Cu3AsSe4 [P-43m, #215], Se-site P (P_Se), 12.5% P substitution | PBEsol | near-Fermi-level density of states (DOS, window half-width ≈ 0.4 eV) 0.465 states/eV per atom
ordered Ba0.25Ca0.75Al2 [P3m1, #156], Ca-site Ti (Ti_Ca) (next to 12 Al, 3 Ba and 1 Ca), 1/9 substitution | HSE06 | near-Fermi-level density of states (DOS, window half-width ≈ 0.4 eV) 0.399 states/eV per atom | spin polarization near E_F -2.27 % | net spin magnetization integrated over the cell 2.104 μ_B | highest spin magnetic moment among all atomic sites 1.729 μ_B
Si2CGe [Cm], neutral Si vacancy (site 8 of 8), 48-atom cell | LDA | near-Fermi-level density of states (DOS, window half-width ≈ 0.4 eV) 0.165 states/eV per atom
Ti2Pt2Se7Te [Pm], neutral Se vacancy (site 6 of 7), 24-atom cell | rVV10 | near-Fermi-level density of states (DOS, window half-width ≈ 0.4 eV) 0.516 states/eV per atom
Mg4YCu [Cmmm, #65], Mg-site Pb (Pb_Mg) (site 2 of 6), 1/32 substitution | r2SCAN+SOC | near-Fermi-level density of states (DOS, window half-width ≈ 0.4 eV) 0.488 states/eV per atom
Sc6IrAg5 [C2/m, #12], neutral Ir-on-Ag antisite defect (Ir_Ag) (site 2 of 3), 36-atom supercell | LDA | near-Fermi-level density of states (DOS, window half-width ≈ 0.4 eV) 0.809 states/eV per atom
Co6ZrSi4 [P-6m2, #187] | LDA | near-Fermi-level density of states (DOS, window half-width ≈ 0.4 eV) 0.657 states/eV per atom
Ni3Ti-type TiPd3, Ti-site Ba (Ba_Ti) (site 2 of 2), 1/12 substitution | PBEsol (remark: doubtful: the average over energy may be far from the value at the Fermi level itself, and can even change the other way) | near-Fermi-level density of states (DOS, window half-width ≈ 0.4 eV) 0.288 states/eV per atom
rock salt CrN [Fm-3m, #225] | WC (remark: not the ground state) | near-Fermi-level density of states (DOS, window half-width ≈ 0.4 eV) 0.977 states/eV per atom | spin polarization near E_F 52.81 % | highest spin magnetic moment among all atomic sites 1.811 μ_B [experimental value: ordered moment 2.4 μB (for Cr, in the orthorhombic phase below the Néel point, by neutron diffraction)]
PtNiCu2 [P4mm, #99] | r2SCAN | near-Fermi-level density of states (DOS, window half-width ≈ 0.4 eV) 0.761 states/eV per atom
Ti3NbN4 [Pm-3m], Bi substituting for Nb, 1 in 4 | PBEsol | near-Fermi-level density of states (DOS, window half-width ≈ 0.4 eV) 0.409 states/eV per atom
D022 TaAl3, Ta-site La (La_Ta), 1/9 substitution | OFR2 | near-Fermi-level density of states (DOS, window half-width ≈ 0.4 eV) 0.228 states/eV per atom
quadruple perovskite NaCu3V4O12, Cu-site Ni (Ni_Cu), 1/6 substitution | HSE06 | near-Fermi-level density of states (DOS, window half-width ≈ 0.4 eV) 0.117 states/eV per atom | spin polarization near E_F 99.98 % | net spin magnetization integrated over the cell 3 μ_B | highest spin magnetic moment among all atomic sites 1.699 μ_B
La2Pd4AuAl3 [P-4m2, #115] | MS-B86bl | near-Fermi-level density of states (DOS, window half-width ≈ 0.4 eV) 0.618 states/eV per atom
Y2PtAg [P4/mmm, #123], Pt-site Fe (Fe_Pt), 1/8 substitution | PBEsol | near-Fermi-level density of states (DOS, window half-width ≈ 0.4 eV) 0.742 states/eV per atom | spin polarization near E_F -6.47 % | net spin magnetization integrated over the cell 0.860 μ_B | highest spin magnetic moment among all atomic sites 1.439 μ_B
V4AlS8 [F-43m, #216] | r2SCAN | near-Fermi-level density of states (DOS, window half-width ≈ 0.4 eV) 0.652 states/eV per atom
ordered HfSe1.5Te0.5 [Pm, #6] | rVV10 | near-Fermi-level density of states (DOS, window half-width ≈ 0.4 eV) 0.148 states/eV per atom
Mg2Ta2Ir3 [R-3m, #166], Ir-site Ru (Ru_Ir) (11-fold site), 1/12 substitution | r2SCAN | near-Fermi-level density of states (DOS, window half-width ≈ 0.4 eV) 0.353 states/eV per atom
ZrIrGa5 [P4/mmm, #123], neutral Ir-on-Ga antisite defect (Ir_Ga) (12-fold site), 28-atom supercell | mBEEF | near-Fermi-level density of states (DOS, window half-width ≈ 0.4 eV) 0.284 states/eV per atom
Zr2PdSi2 [Immm, #71] | r2SCAN+SOC | near-Fermi-level density of states (DOS, window half-width ≈ 0.4 eV) 0.559 states/eV per atom
La2Rh3Ge [R-3m, #166], neutral vacancy on the La sublattice (V_La), 24-atom supercell | PBEsol | near-Fermi-level density of states (DOS, window half-width ≈ 0.4 eV) 0.526 states/eV per atom
CrRh4Ga3 [R-3m, #166], neutral vacancy on the Ga sublattice (V_Ga) (14-fold site), 32-atom supercell | r2SCAN | near-Fermi-level density of states (DOS, window half-width ≈ 0.4 eV) 0.459 states/eV per atom | spin polarization near E_F 54.30 % | net spin magnetization integrated over the cell 12.18 μ_B | highest spin magnetic moment among all atomic sites 2.995 μ_B
Ti2TaSb [P4_2/mmc, #131], neutral Sb-on-Ta antisite defect (Sb_Ta), 32-atom supercell | HSE06 | near-Fermi-level density of states (DOS, window half-width ≈ 0.4 eV) 0.799 states/eV per atom
HfZrBi [Pnma, #62] | MS-B86bl | near-Fermi-level density of states (DOS, window half-width ≈ 0.4 eV) 0.765 states/eV per atom